With r²SCAN, we obtain for the (001) surface of Ni9Pd2B10 (#12) a r2SCAN-calculated hydrogen adsorption energy ΔE_H of -0.27 eV, a r2SCAN-calculated sulfur adsorption energy ΔE_S of -1.31 eV and a r2SCAN-calculated ΔΔE_ads(H − S) of 1.04 eV.
Calculations on Na8Mg2In4SnGeTeSe4S11 (#1) with r2SCANh yield a computed bandgap energy of 0.8 eV.
Calculations on the (10-1) surface of PtRuP8F24 (#5) with r2SCAN+rVV10 (remark: perhaps lowered by a distortion) yield a surface formation energy of 0.1 J/m^2.
Calculations on the (102) surface of MnCoSi2 (#4) with r²SCAN yield a work function Φ of 4.4 eV.
With r²SCAN, we obtain for Co5Si3 (#193) an elongation of the crystal's equilibrium form of 1, a flatness of the Wulff construction of 1.17, a mean surface energy of the equilibrium morphology of 1.87 J/m^2, an energy of formation of a 5 nm nanocrystal of -0.152 eV atom⁻¹ and a Wulff crystal sphericity of 0.96.
Calculations on Ti6Ga2C3Bi2 (P-3m1) with r2SCAN+rVV10 yield a V/N of 16 Å³/atom.
Calculations on MgBe3O4 (#31) with HSE06 yield a computed bandgap energy of 7.8 eV.
With HSE06, we obtain for SrCaLaTaO6 (#4) a computed direct gap E_g^dir of 5.97 eV, a theoretical density of 6.41 g/cm³ and a decomposition energy (negative if stable) of -20 meV/atom.
With r²SCAN, we obtain for MgCoFeO4 (#74) a magnetic moment per atom of 0.0 μB per atom.
Calculations on Cu2CdSiTe2Se2 (#42) with r2SCAN+rVV10 yield a magnetic moment per atom of 0.0 μB per atom.
Calculations on the (11-20) surface of LiGdSn (P63mc) with r²SCAN yield a surface formation energy of 1.1 J/m^2.
Calculations on K2O2 (P-62m) with r²SCAN yield a V/N of 18 Å³/atom. In experiments on K2O2 (Cmce), the volume is 19.10 Å³/atom (diffraction).
With band alignment (HSE06, as a correction to r2SCAN+rVV10), we obtain for the (0001) surface of Rb3K(TeO3)2 (P-3) (against: Si) (remark: about 0.4 eV less on a face of like energy) a HSE06 conduction band offset at the most stable surface relative to Si of 4.39 eV.
With r²SCAN, we obtain for Ti2Fe2CoAl (#156) a shear modulus of 140 GPa and a Young's modulus of 343 GPa.
With r²SCAN, we obtain for the (001) surface of WRePt2 (#25) a surface formation energy of 2.5 J/m^2.
Calculations on half-Heusler MnPtBi with r2SCAN+rVV10 yield a magnetic moment per atom of 1.4 μB per atom.